[DFT-r2SCAN] K2SrTa2O7 (potassium strontium tantalum oxide) (space group I4/mmm, tetragonal): electronic permittivity = 3.84, ionic permittivity = 39.0, refractive index = 1.96, birefringence = 0.111, reflectance below the gap = 0.105, electronic polarisability = 20.0 Å³ per formula unit
[DFT-HSE06] SrBr2·6H2O (space group P321, trigonal): electronic permittivity = 2.45, refractive index = 1.57, birefringence = 0.049, reflectance below the gap = 0.049, electronic polarisability = 18.2 Å³ per formula unit; vs expt.: refractive index = 1.535 (at 589 nm, least principal value)
[DFT-r2SCAN] SrGe4O9 (space group P321, trigonal): electronic permittivity = 3.21, ionic permittivity = 9.32, refractive index = 1.79, birefringence = 0.002, reflectance below the gap = 0.080, electronic polarisability = 18.0 Å³ per formula unit
[DFT-HSE06] CaZn2WN4 (space group Pmn21): electronic permittivity = 5.47, refractive index = 2.34, birefringence = 0.036, reflectance below the gap = 0.161, electronic polarisability = 15.4 Å³ per formula unit
[DFT-r2SCAN] Cs7Au5O2 (cesium gold oxide) (space group Immm, orthorhombic): electronic permittivity = 4.23, ionic permittivity = 5.54, refractive index = 2.06, birefringence = 0.072, reflectance below the gap = 0.120, electronic polarisability = 62.2 Å³ per formula unit
[DFT-HSE06] Ba5SrO6 (barium strontium oxide) (space group C2/m, monoclinic): electronic permittivity = 3.62, refractive index = 1.90, birefringence = 0.003, reflectance below the gap = 0.097, electronic polarisability = 27.5 Å³ per formula unit
[DFT-HSE06] C2H3ClCuN (space group Pnma, orthorhombic): electronic permittivity = 2.96, refractive index = 1.72, birefringence = 0.247, reflectance below the gap = 0.070, electronic polarisability = 9.08 Å³ per formula unit
[r²SCAN+U and HSE06] Mn2Al4Si5O18 (space group Cccm): electronic permittivity = 2.36, ionic permittivity = 2.69, refractive index = 1.54, birefringence = 0.025, reflectance below the gap = 0.045, electronic polarisability = 29.9 Å³ per formula unit; vs expt.: refractive index = 1.537 (cordierite, single crystal, at 589 nm, least principal value)
[DFT-r2SCAN] InAs3O9 (space group Cc, monoclinic): electronic permittivity = 3.02, ionic permittivity = 3.66, refractive index = 1.74, birefringence = 0.029, reflectance below the gap = 0.072, electronic polarisability = 18.3 Å³ per formula unit
[r²SCAN+U+rVV10 and HSE06] MnZrF6·5H2O (space group C2, monoclinic): electronic permittivity = 2.20, ionic permittivity = 4.58, refractive index = 1.48, birefringence = 0.027, reflectance below the gap = 0.038, electronic polarisability = 14.4 Å³ per formula unit
[DFT-r2SCAN] strontium gallate (space group P21/c, monoclinic): electronic permittivity = 3.22, ionic permittivity = 8.03, refractive index = 1.79, birefringence = 0.039, reflectance below the gap = 0.081, electronic polarisability = 10.0 Å³ per formula unit
[DFT-HSE06] Cd2Sb2O7 (space group Fd-3m): electronic permittivity = 3.98, refractive index = 2.00, birefringence = 0.000, reflectance below the gap = 0.110, electronic polarisability = 16.2 Å³ per formula unit
[r²SCAN+U+rVV10 and HSE06] iron(III) chloride (space group P312, trigonal): electronic permittivity = 4.03, ionic permittivity = 4.30, refractive index = 2.01, birefringence = 0.284, reflectance below the gap = 0.112, electronic polarisability = 11.1 Å³ per formula unit
[DFT-HSE06] Na2Li3CoO4 (sodium lithium cobalt oxide) (space group Pnnm, orthorhombic): electronic permittivity = 3.13, refractive index = 1.77, birefringence = 0.041, reflectance below the gap = 0.077, electronic polarisability = 10.4 Å³ per formula unit
[DFT-HSE06] MgZn2F6 (space group P42/mnm): electronic permittivity = 2.17, refractive index = 1.47, birefringence = 0.026, reflectance below the gap = 0.036, electronic polarisability = 6.80 Å³ per formula unit
[DFT-r2SCAN] LiMo2SbO8 (space group C2/c, monoclinic): electronic permittivity = 4.95, ionic permittivity = 12.5, refractive index = 2.23, birefringence = 0.158, reflectance below the gap = 0.144, electronic polarisability = 19.9 Å³ per formula unit
[DFT-r2SCAN] BaSrBiSbO6 (space group R3, rhombohedral): electronic permittivity = 4.76, ionic permittivity = 25.4, refractive index = 2.18, birefringence = 0.067, reflectance below the gap = 0.138, electronic polarisability = 20.3 Å³ per formula unit
[r²SCAN+U] TiGeF6 (space group Fm-3m, cubic) (remark: has imaginary modes): electronic permittivity = 2.77, refractive index = 1.67, birefringence = 0.000, reflectance below the gap = 0.062, electronic polarisability = 12.2 Å³ per formula unit, highest polar longitudinal frequency = 668 cm-1
[DFT-r2SCAN] β-BiB3O6 (space group P21/c): electronic permittivity = 3.60, ionic permittivity = 11.8, refractive index = 1.90, birefringence = 0.076, reflectance below the gap = 0.096, electronic polarisability = 11.5 Å³ per formula unit; vs expt.: BiB3O6 (C2): refractive index = 1.7806 (at 589 nm, least principal value); BiB3O6 (monoclinic, C2): electronic permittivity = 2.9 (single crystal, along b, 300 K, polarized IR reflectivity)
[DFT-HSE06] CuC3NH4I (space group P-1, triclinic): electronic permittivity = 3.75, refractive index = 1.94, birefringence = 0.204, reflectance below the gap = 0.102, electronic polarisability = 14.1 Å³ per formula unit
[DFT-HSE06] ilmenite-type manganese metastannate: electronic permittivity = 3.99, refractive index = 2.00, birefringence = 0.069, reflectance below the gap = 0.111, electronic polarisability = 7.21 Å³ per formula unit
[DFT-HSE06] K2AgTaS4 (potassium silver tantalum sulfide) (space group Fddd, orthorhombic): electronic permittivity = 3.90, refractive index = 1.98, birefringence = 0.251, reflectance below the gap = 0.108, electronic polarisability = 25.4 Å³ per formula unit
[DFT-HSE06] Cd4Be3Si3O12Te (space group P-43n): electronic permittivity = 3.27, refractive index = 1.81, birefringence = 0.000, reflectance below the gap = 0.083, electronic polarisability = 32.6 Å³ per formula unit
[DFT-HSE06] SnSi(PO4)2 (space group C2/m, monoclinic): electronic permittivity = 3.22, refractive index = 1.79, birefringence = 0.037, reflectance below the gap = 0.081, electronic polarisability = 14.3 Å³ per formula unit